Simulation summary

- monoclinic vanadium(V) oxide (space group C2, #5): r2SCAN+rVV10 atomic volume 11.5 Å³ per atom; vs experiment: V2O5 (Pmmn): volume 12.91 Å³/atom (diffraction)